First-principles data

When B2 nickel monoaluminide (uniaxially strained by +1.2% along [001]) is calculated with DFT-PBE, the atomic volume is 12 A^3/atom. In experiments on unstrained NiAl (Pm-3m), the volume is 11.96 Å³/atom (diffraction).

When Ga2AlSb3 (Imm2) (uniaxially strained by -1% along [100]) is calculated with DFT-PBEsol, the atomic volume is 29 A^3/atom.